When ordered Zr₀.₂₅Hf₀.₇₅O₂ in Cmmm (fixed ZrTi₃O₈ cell) is calculated with PBE+U, the computed minimum direct band gap is 4.141 eV.

When SnHfS₄ in P3m1 ([11̄00], [112̄0] shear strain component = +0.75%) is calculated with GLLB-SC, the computed minimum direct band gap is 2.831 eV.

When layered LCO is calculated with WC, the computed minimum direct band gap is 1.085 eV.

We ran HSE06@PBE on TeSe5 in C2 (+1.2% biaxial strain in the (001) plane) and found that its computed minimum direct band gap is 0.802 eV.

When Ca₂PI in R3̄m (+2.4% axial strain along [112̄0] at fixed cross-section) is calculated with HSE06@PBE, the computed minimum direct band gap is 2.933 eV.

When an isolated sheet of AlS (aluminum monosulfide) is calculated with HSE06@PBE, the computed minimum direct band gap is 3.538 eV.

Experiment gives unstrained Cs2SnCl6 (cubic vacancy-ordered perovskite, Fm-3m) an optical gap of 4.4 eV (powder, optical absorption). When vacancy-ordered double perovskite cesium tin(IV) chloride in Fm3̄m ((001) in-plane biaxial strain of -1.5%) is calculated with PBEsol+D3(BJ), the computed minimum direct band gap is 2.482 eV.

We ran PBE+D3(BJ) on ZrSnS4 in P-3m1 (on the lattice of VSnS4) and found that its computed minimum direct band gap is 1.053 eV.

We ran PBE0@PBE on SrBa₂SeO₆ in R3̄ (fixed Ba₂SrWO₆ cell) and found that its computed minimum direct band gap is 4.718 eV.

Experimentally, SnO (P4/nmm) has a smallest direct gap of 2.5 eV. When tetragonal stannous oxide is calculated with LDA (remark: doubtful: the gap is so narrow that the bands may be crossed or inverted), the computed minimum direct band gap is 1.841 eV.

When wolframite-type scandium tantalate (uniaxial strain ε = -1.5% along [001]) is calculated with GLLB-SC, the computed minimum direct band gap is 6.998 eV.

When GeSe2O6 (P21/c) is measured, the band gap is 5.27 eV (powder, optical diffuse reflectance). We ran r²SCAN on GeSe₂O₆ in P2₁/c and found that its computed minimum direct band gap is 4.737 eV.

We ran HSE on an isolated sheet of GeSb₂Te₄ (GST124) and found that its computed minimum direct band gap is 1.069 eV.

We ran GW (G0W0 from PBE) on ordered Ga₀.₅Al₀.₅BN₂ in Cm ((100) in-plane biaxial strain of -3%) and found that its computed minimum direct band gap is 5.519 eV.

When AlN (F-43m) is measured, the smallest direct gap is 5.93 eV (film, spectroscopic ellipsometry). When layered hexagonal aluminum nitride ((101̄0) in-plane biaxial strain of -0.75%) is calculated with HSE06@PBE, the computed minimum direct band gap is 4.605 eV.

When ordered Ge₀.₂₅Si₀.₇₅ in P2/m is calculated with WC (remark: doubtful: the gap is so narrow that the bands may be crossed or inverted), the computed minimum direct band gap is 0.330 eV.

We ran HSE on InCu₂ScO₄ in P3̄m1 ((0001) in-plane biaxial strain of +3%) and found that its computed minimum direct band gap is 2.890 eV.

When YSi₂TaO₈ in I4̄m2 (uniaxial strain ε = +2% along [100]) is calculated with HSE06@PBE, the computed minimum direct band gap is 5.448 eV.

When ordered In₁.₅Al₀.₅O₃ in R3 ((101̄0) in-plane biaxial strain of -1.2%) is calculated with PBE0@PBE, the computed minimum direct band gap is 3.942 eV.

Measurements on NbPb2ScO6 (alloy, Pm-3m) find a band gap of 3.2 eV (optical absorption edge). When NbPb₂ScO₆ in Pmm2 is calculated with LDA, the computed minimum direct band gap is 2.183 eV.

When cubic spinel Ge₂SiN₄ is calculated with GGA-PBEsol, the computed minimum direct band gap is 1.650 eV.

When ordered YIn₁.₅Ga₀.₅N₃ in Cm is calculated with HSE03, the computed minimum direct band gap is 1.847 eV.

We ran HSE03 on ZrTiCo2Bi2 in P-4m2 (on the lattice of ZrTiCo2Sb2) and found that its computed minimum direct band gap is 1.152 eV.

We ran GW (G0W0 from LDA) on 1T-platinum(IV) sulfide ((0001) in-plane biaxial strain of -3.6%) and found that its computed minimum direct band gap is 1.447 eV.

When BaPO₂I in Cmcm is calculated with r2SCAN+D3(BJ), the computed minimum direct band gap is 2.215 eV.

When ordered Cd₀.₅Zn₀.₅S in P3m1 is calculated with B3LYP, the computed minimum direct band gap is 2.749 eV.

When Hf₂PbSrO₆ in Pmm2 is calculated with GW (G0W0 from PBEsol), the computed minimum direct band gap is 4.248 eV.

When Sn2GeSe6 in P-31m (+1.2% biaxial strain in the (0001) plane) is calculated with r2SCAN0, the computed minimum direct band gap is 2.274 eV.

We ran GGA-PBEsol on ordered Ge₀.₅Si₀.₅O₂ in P6̄m2 (at a pressure of 8 GPa) and found that its computed minimum direct band gap is 4.482 eV.

We ran HSE06@PBE on CsKMgSe2 in P-4m2 and found that its computed minimum direct band gap is 2.756 eV.

We ran SCAN on ordered BaZr₀.₅Ti₀.₅O₃ in P4mm ((001) in-plane biaxial strain of -3%) and found that its computed minimum direct band gap is 3.104 eV.

We ran HSE06@PBE on SnCs₂ICl₅ in I4mm ((100) in-plane biaxial strain of +1.5%) and found that its computed minimum direct band gap is 2.702 eV.